Calculated properties

crystal	symmetry	system	theory	remark	mean atomic volume [Å³/atom]	measured
Ba4Nb2O9	P63/m	-	PBEsol	-	17.5	-
CSi5	C2/m	-	LDA	-	16.2	-
zinc-blende SiGe	F-43m	-	PBEsol	-	21.2	-
corundum-type Ti2O3	R-3c	-	SevenNet-l3i5 (machine-learned potential)	-	10.6	volume = 10.44 Å³/atom (diffraction)
CdZnO2	P3m1	biaxially strained by +3% in the (0001) plane	SevenNet-0+D3(BJ) (machine-learned potential)	-	14.7	-
Si7C	Amm2	biaxially strained by -3.6% in the (001) plane	r²SCAN	-	16.6	-
PdAl	Pnma	-	AM05	-	14.2	-
AlInGa2O6	R3	-	PBE	-	10.4	-
Fe2PdNi	P3m1	at a pressure of 5 GPa	PBEsol	-	11.8	-
ZrTi3O8	Cm	-	PBE	-	12.9	-
In2PAs	P-4m2	-2% axial strain in the [001] direction	GFN1-xTB (tight binding)	-	27.1	-
ScTaP2Cl2	P2/m	-	rev-vdW-DF2	-	21.0	-
Sr2RuNbO6	I4/m	biaxially strained by -1.5% in the (001) plane	PBEsol	-	12.1	-
KHgCl3	Pm-3m	-	PET-MAD-S 1.6 (machine-learned potential)	-	29.2	-
CrMn2AlN	P4/mmm	-	PBE	doubtful	10.9	-
Ca2AsVO6	I4/m	-	PBE	doubtful: the run may have ended in a false, metastable or unconverged electronic or spin state	11.1	-
ZrHf2S4Se2	P3m1	+1% biaxial strain in the (0001) plane	PBE+D3(BJ)	-	22.9	-
ScGaN2	Imma	-	MACE-MPA-0 (machine-learned potential)	-	10.7	-
zinc-blende BeS	F-43m	-	RPBE	-	15.0	-
Pb2SbVO6	Pmm2	+1% axial strain in the [010] direction	PBEsol	-	13.3	-
rutile-type ZnF2	-	-	SevenNet-l3i5 (machine-learned potential)	-	12.2	volume = 11.56 Å³/atom (diffraction)
YCd2Ge2	P-3m1	-	PBE	-	23.7	-
Fe4AsP	P4mm	-	PBE	-	12.1	-
Cu2Bi	P6_3/mmc	at a pressure of 6 GPa	PET-OMat-S (machine-learned potential)	-	17.0	-
Y6ScGaN8	C2/m	-1% axial strain in the [001] direction	PBE	-	13.7	-
La2PdPtSi4	Amm2	-	PBEsol	-	19.5	-
CoIrNiSi6	P3m1	-	r²SCAN	-	13.5	-
Al4Ga3As7	R3m	R3m order with 14% unlike pairs	PET-OMat-S (machine-learned potential)	-	23.7	-
Cs2BaV4O12	P4/mmm	-	SevenNet-0 (machine-learned potential)	-	20.8	-
GeSiO4	Cmmm	-	PBEsol+D3	-	8.7	-
RbCo2F5	Imma	-	PBE+U	-	15.9	-
In2GaSc3N6	Cm	-	PBEsol	-	14.0	-